Co1 Ni6 Sn1 in P4/mmm, no. 123
functional: SOGGA
remark: doubtful: it includes the strain energy of another functional's geometry
formation enthalpy: -0.1 eV/atom

La5 Nb2 O12 in C2/m, no. 12, uniaxially strained by +1.5% along [100]
functional: r²SCAN
atomic volume: 16 Å^3/atom

Al6 As1 N1 P4 in P3m1, no. 156, under an applied pressure of 4 GPa
functional: GGA-PBEsol
median optical transition energy: 4.821 eV

beta-trilithium tantalate, uniaxially strained by +1% along [001]
functional: GGA-PBEsol
computed minimum direct band gap: 4.558 eV
measured: unstrained Li3TaO4 (C2/c): smallest direct gap = 4.85 eV (diffuse reflectance)

Mg6TiS8 in Fm-3m
functional: r2SCAN+rVV10
m_e*: 1.25 m₀

Nb2 Se8 V1 W1 in Pmm2, no. 25
functional: BEEF-vdW
atomic volume: 23 Å^3/atom

In3 Ni4 Ti1 in I4/mmm, no. 139
functional: MACE-MPA-0 (machine-learned potential)
formation enthalpy: -0.2 eV/atom

Co1 Cu3 Ni4 in P2/m, no. 10, -1% biaxial strain parallel to (001)
functional: GGA-PBEsol
density of electronic states g(E) within roughly 0.2 eV on either side of the Fermi level: 1.119 states/eV per atom
spin polarization ratio near the Fermi energy: -58.67 %
max. atomic spin moment m_s: 1.725 μB
strain energy per atom: 2.920 meV/atom
half-trace of the in-plane stress tensor (compression negative): -4.396 GPa

Ge1 Hg2 Te4 in I-42m, no. 121
functional: PBEsol+D3(BJ)
computed minimum direct band gap: 0.457 eV
measured: Ge1 Hg2 Te4 (I-4): band gap = 0.4 eV (polycrystal, Goldsmid-Sharp estimate from the measured Seebeck maximum)

Pd1 Si3 Zr3 in C2/m, no. 12, (001) in-plane biaxial strain of +4.5%, no out-of-plane cell relaxation
functional: N12
density of electronic states g(E) within roughly 0.4 eV on either side of the Fermi level: 0.511 states/eV per atom

Cu2 Hg1 S4 Si1 in I-42m, no. 121, under an applied pressure of 6 GPa
functional: r²SCAN
atomic volume: 18 Å^3/atom

As3 Be4 Cs1 in P4/mmm, no. 123
functional: GGA-PBEsol
c13: 24.05 GPa
c33: 76.79 GPa
c44: 34.90 GPa
Poisson's ratio (Voigt–Reuss–Hill average): 0.203
longitudinal sound speed in the polycrystalline material: 4.694 km/s
polycrystalline shear wave velocity: 2.865 km/s

TaVNi12In2 in I4/mmm
functional: PET-OMat-S (machine-learned potential)
polycrystalline shear modulus in the Voigt-Reuss-Hill approximation: 80.71 GPa
Young's modulus (Voigt–Reuss–Hill average): 210.6 GPa
c11: 310.0 GPa
c12: 91.28 GPa
c13: 141.8 GPa
c33: 247.5 GPa

ordered Al0.8In0.2P0.4Sb0.6 in Imm2, no. 44, uniaxially strained by +1.5% along [001]
functional: MACE-MPA-0 (machine-learned potential)
atomic volume: 27 Å^3/atom

CoPtCu5 in R3m, +2.4% biaxial strain in the (0001) plane, other dimensions held
functional: SevenNet-l3i5 (machine-learned potential)
strain energy per atom: 18.48 meV/atom
half-trace of the in-plane stress tensor (compression negative): 9.176 GPa

tetragonal perovskite strontium hafnium oxide, uniaxially strained by +1.5% along [110], zero transverse strain
functional: HSE
computed E_g: 5.6 eV
measured: unstrained SrHfO3 (cubic perovskite, Pm-3m): band gap = 6.1 eV

O8 Sc1 Ta2 V1 in P2, no. 3, +1.5% biaxial strain parallel to (001)
functional: SCAN+rVV10
magnetic moment: 0.2 μ_B/atom

ordered K1.5Rb1.5H2F in C2, no. 5
functional: BEEF-vdW
remark: doubtful: it includes the strain energy of another functional's geometry
formation enthalpy: -1.1 eV/atom

Ba1 Ir1 O6 Si1 in P312, no. 149, [0001]–[11-20] shear strain: +2.25%
functional: r²SCAN
average nearest-neighbor distance: 1.905 Å
shortest center-to-vertex distance in the Ba coordination polyhedron: 2.648 Å
maximum first-shell bond length around barium: 2.713 Å

ZrS3 (zirconium trisulphide) in P21/m, no. 11
functional: rev-vdW-DF2
m_e*: 0.78 m₀

Bi1 O1 P1 Sr4 in I4mm, no. 107
functional: GGA-PBEsol
m_e*: 0.22 m₀

Mn2HfTeO8 in Cmmm, spins ferromagnetic
functional: HSE
magnetic moment: 0.5 μ_B/atom

Co1 Cr1 Mn2 in Fm-3m, no. 225
functional: r²SCAN
magnetic moment: 2.8 μ_B/atom

O1 Zr3 in P6322, no. 182
functional: GGA-PBEsol
density of electronic states g(E) within roughly 0.2 eV on either side of the Fermi level: 0.703 states/eV per atom